First-principles data

cubic Ra2CaSeO6 [Fm-3m]; r²SCAN; calculated widest gap in the density of states around EF 2.667 eV; calculated HOMO-LUMO energy gap ΔEHL 2.667 eV
LiYF4 [I41/a]; PBEsol0; calculated widest gap in the density of states around EF 10.91 eV; calculated HOMO-LUMO energy gap ΔEHL 10.91 eV [expt.: band gap 10.0 eV (scheelite)]
Mg3V2O8 [Cmce], Co substituting for Mg (site 1 of 2), 1 in 6; DD-RSH-CAM; calculated widest gap in the density of states around EF 6.510 eV; calculated HOMO-LUMO energy gap ΔEHL 6.510 eV; net spin magnetisation per cell 3 Bohr magnetons; largest local spin magnetic moment μ_spin 2.784 Bohr magnetons [expt.: undoped Mg3V2O8 (Cmce): optical gap 3.85 eV (fundamental absorption boundary, optical absorption)]
Cd2Zn4S5Se [Pm]; HSE06; calculated widest gap in the density of states around EF 2.557 eV; calculated HOMO-LUMO energy gap ΔEHL 2.557 eV
tetragonal Ba3SiO5 [I4/mcm], Pt substitutional on Si, 1/4 substitution; HSE06; calculated widest gap in the density of states around EF 1.823 eV; calculated HOMO-LUMO energy gap ΔEHL 1.576 eV; net spin magnetisation per cell 2 Bohr magnetons; largest local spin magnetic moment μ_spin 0.848 Bohr magnetons
orthorhombic Rb2PbO3 [Pnma], Ga substitutional on Pb, 1/4 substitution; AM05; calculated widest gap in the density of states around EF 1.469 eV; calculated HOMO-LUMO energy gap ΔEHL 0.000 eV
hexagonal NaZnP [P63/mmc], neutral Kr interstitial, 24-site supercell; HSE06; calculated widest gap in the density of states around EF 1.724 eV; calculated HOMO-LUMO energy gap ΔEHL 1.724 eV
rhombohedral SrBi2HfO6 [R3], As substitutional on Bi (site 2 of 2), 1/6 substitution; optB88-vdW; calculated widest gap in the density of states around EF 2.550 eV; calculated HOMO-LUMO energy gap ΔEHL 2.550 eV
rhombohedral Ga15SeN16 [R3m]; HSE12s; calculated widest gap in the density of states around EF 1.420 eV; calculated HOMO-LUMO energy gap ΔEHL 1.420 eV; largest local spin magnetic moment μ_spin 0.486 Bohr magnetons
chalcopyrite AgAlS2, Y substitutional on Ag, 1/10 substitution; PBEsol (remark: doubtful: the moment doesn't fit the electron count, so bands are partly filled on this k-mesh); calculated widest gap in the density of states around EF 1.703 eV; calculated HOMO-LUMO energy gap ΔEHL 0.000 eV [expt.: undoped AgAlS2 (chalcopyrite, I-42d): band gap 3.13 eV]
orthorhombic TlCrO2Cl2 [Pmm2], Co substitutional on Cr, 1/4 substitution; HSE06; calculated widest gap in the density of states around EF 1.245 eV; calculated HOMO-LUMO energy gap ΔEHL 0.685 eV; net spin magnetisation per cell 11 Bohr magnetons; largest local spin magnetic moment μ_spin 2.887 Bohr magnetons
CsGeBiBr6 [P312], Sb substituting for Bi, 16.7% Sb; HSE06; calculated widest gap in the density of states around EF 3.470 eV; calculated HOMO-LUMO energy gap ΔEHL 3.470 eV
In5Ga3N8 [Pm]; SCAN+rVV10; calculated widest gap in the density of states around EF 0.464 eV; calculated HOMO-LUMO energy gap ΔEHL 0.464 eV
monoclinic V2Ti2O7 [C2/m], Nb substitutional on Ti, 1/6 substitution; HSE06; calculated widest gap in the density of states around EF 1.531 eV; calculated HOMO-LUMO energy gap ΔEHL 0.198 eV; net spin magnetisation per cell 13 Bohr magnetons; largest local spin magnetic moment μ_spin 1.975 Bohr magnetons
rocksaline MgMoN2, Y substitutional on Mg, 1/8 substitution; CAM-B3LYP (remark: doubtful); calculated widest gap in the density of states around EF 1.343 eV; net spin magnetisation per cell 0.500 Bohr magnetons; largest local spin magnetic moment μ_spin 0.119 Bohr magnetons
monoclinic ordered Sc0.5Al0.5N [C2/m], Ge substitutional on Al (site 3 of 3), 1/8 substitution; HSE06; calculated widest gap in the density of states around EF 1.834 eV; calculated HOMO-LUMO energy gap ΔEHL 0.000 eV
tetragonal Ba2ZrSnO6 [P4/mmm]; GW (G0W0 from PBEsol); calculated widest gap in the density of states around EF 5.088 eV; calculated HOMO-LUMO energy gap ΔEHL 5.088 eV [expt.: BaZr0.5Sn0.5O3 (alloy, Pm-3m): band gap 4.2 eV (UV-vis diffuse reflectance at room temperature)]
orthorhombic ordered Ba0.5Ca0.5SnO3 [Pmn21], N substitutional on O (site 1 of 4), 1/24 substitution; PBEsol; calculated widest gap in the density of states around EF 0.663 eV; calculated HOMO-LUMO energy gap ΔEHL 0.553 eV
orthorhombic Cs8SeCl5Br2 [Imma], middle dopant pair; r²SCAN; calculated widest gap in the density of states around EF 2.968 eV; calculated HOMO-LUMO energy gap ΔEHL 0.562 eV
tetragonal NaBTiO4 [I-4], Cd substitutional on B, 1/5 substitution; HSE06; calculated widest gap in the density of states around EF 5.348 eV; calculated HOMO-LUMO energy gap ΔEHL 0.000 eV; net spin magnetisation per cell 1 Bohr magnetons; largest local spin magnetic moment μ_spin 0.089 Bohr magnetons
BeAg2GeS4 [I-4], Se substituting for S, 5% Se; HSE06; calculated widest gap in the density of states around EF 2.616 eV; calculated HOMO-LUMO energy gap ΔEHL 2.616 eV
huntite-type ErAl3B4O12; RS-DDH (remark: doubtful); calculated widest gap in the density of states around EF 6.581 eV; calculated HOMO-LUMO energy gap ΔEHL 6.581 eV
rhombohedral Ba3Y4O9 [R3], La substitutional on Ba (site 3 of 3), 11.1% La doping; HSE06; calculated widest gap in the density of states around EF 3.838 eV; calculated HOMO-LUMO energy gap ΔEHL 0.870 eV; net spin magnetisation per cell 1 Bohr magnetons; largest local spin magnetic moment μ_spin 0.066 Bohr magnetons [expt.: undoped Ba3Y4O9 (R3): band gap 5.59 eV (powder, diffuse reflectance)]
hexagonal GeC [P-6m2], Sn substitutional on Ge (3-fold site), 1/16 substitution; LDA; calculated widest gap in the density of states around EF 0.529 eV; calculated HOMO-LUMO energy gap ΔEHL 0.529 eV